{"formula": "monoclinic Mg6Al3BS12", "sg": "No. 6", "xc": "PBE+D3(BJ)", "remark": "doubtful", "harmonic average of the effective mass of holes over crystal directions [m_e]": 1.172}
{"formula": "trigonal magnesium tin sulfide Mg2SnS3 (10-10)", "sg": "No. 164", "case": "16.4 Å film", "xc": "HSE06@PBE", "calculated smallest direct gap [eV]": 1.465}
{"formula": "monoclinic zirconium tin sulfide ZrSnS4", "sg": "No. 7", "case": "point defect S_Sn⁰, 24-atom cell, from the pure elements", "xc": "DFT-LDA", "remark": "doubtful: it includes the strain energy of another functional's geometry", "energy of formation [eV]": 1.84}
{"formula": "cubic cobalt aluminum oxide CoAl2O4", "sg": "No. 227", "xc": "r²SCAN", "calculated maximum gap around the Fermi energy [eV]": 2.278, "calculated HOMO-LUMO gap [eV]": 2.278, "observed": "CoAl2O4 (Fd-3m): band gap 3.9 eV (powder, nanostructure, diffuse reflectance)"}
{"formula": "orthorhombic gallium aluminum phosphide Ga2AlP3 (100)", "sg": "No. 44", "case": "7.7 Å film", "xc": "HSE06@PBE", "calculated band gap Eg [eV]": 2.01}
{"formula": "La2Al2I", "sg": "P63/mmc", "case": "S substituting for I, 25% S", "xc": "r²SCAN", "DOS within ~0.4 eV of EF [states/eV per atom]": 0.423}
{"formula": "orthorhombic magnesium zinc oxide MgZn2O3", "sg": "No. 25", "case": "point defect N_O (site 4 of 4), 1 in 24", "xc": "revPBE+D3(BJ)", "total magnetic moment per cell [Bohr magnetons]": 1, "max. atomic spin moment ms [Bohr magnetons]": 0.645}
{"formula": "B2 ScRu", "sg": "Pm-3m", "case": "(110) surface, 18.2 Å film", "xc": "optB86b-vdW", "remark": "doubtful: it includes the strain energy of another functional's geometry", "surface energy σ [J/m²]": 2.18}
{"formula": "trigonal rubidium palladium carbide Rb2PdC2", "sg": "No. 164", "xc": "HSE06@PBE", "calculated smallest direct gap [eV]": 2.546, "observed": "smallest direct gap 2.77 eV (powder, diffuse reflectance)"}
{"formula": "CsCl-type CoFe (110)", "case": "12.1 Å film", "xc": "GGA-PBE", "work function [eV]": 4.85}
{"formula": "B27 TiSi (001)", "case": "9.9 Å film", "xc": "GGA-PBEsol", "work function [eV]": 4.14}
{"formula": "thortveitite-type In2Ge2O7", "sg": "No. 12", "xc": "GGA-PBE", "lattice parameter along the a axis [Å]": 6.765, "unit-cell edge length b [Å]": 8.972, "lattice parameter c [Å]": 5.009, "calculated density [g/cm3]": 5.448, "mean nearest-neighbor separation [Å]": 1.838, "conventional unit-cell parameter β [deg]": 102.5, "observed": "a = 6.647, b = 8.773, c = 4.918 Å (300 K, X-ray diffraction, on the paper's own axes)"}
{"formula": "triclinic AuH4CoO4", "sg": "No. 2", "case": "2D slab, 1 layer", "xc": "r2SCAN+rVV10", "remark": "doubtful: the cells may differ in a second way, such as a distortion that only some of them made, so their differences needn't come from the stated change", "ΔHf [eV/atom]": -0.86}
{"formula": "rhombohedral ordered LiTa0.5Nb0.5O3", "sg": "No. 146", "xc": "HSE", "remark": "doubtful: it includes the strain energy of another functional's geometry", "ΔE_mix vs. R3c LiTaO3 and R3c LiNbO3 [meV atom⁻¹]": 2.157}
{"formula": "wurtzite AlAs", "sg": "P63mc", "xc": "PET-OMat-S (machine-learned potential)", "elastic stiffness coefficient c44 [GPa]": 34.45}
{"formula": "trigonal In5GaP3As3", "sg": "No. 156", "case": "point defect Sn_In (site 4 of 5), 1 in 20", "xc": "MACE-MPA-0 (machine-learned potential)", "energy of substitution [eV]": 0.76}